| Compound | Symmetry | observed | Theory | Volume [Å³/atom] |
|---|---|---|---|---|
| Zr<sub>2</sub>GeSb<sub>3</sub> | Pmc2<sub>1</sub> | - | r²SCAN | 22.7 |
| Ni<sub>7</sub>AlSb<sub>2</sub> | C2/m | - | r²SCAN | 12.5 |
| ScNbO4 | P-1 | - | r²SCAN | 14.8 |
| CaAu<sub>2</sub> | I4/mmm | CaAu2 (Imma): volume 21.88 Å³/atom (diffraction) | r2SCAN+rVV10 | 20.9 |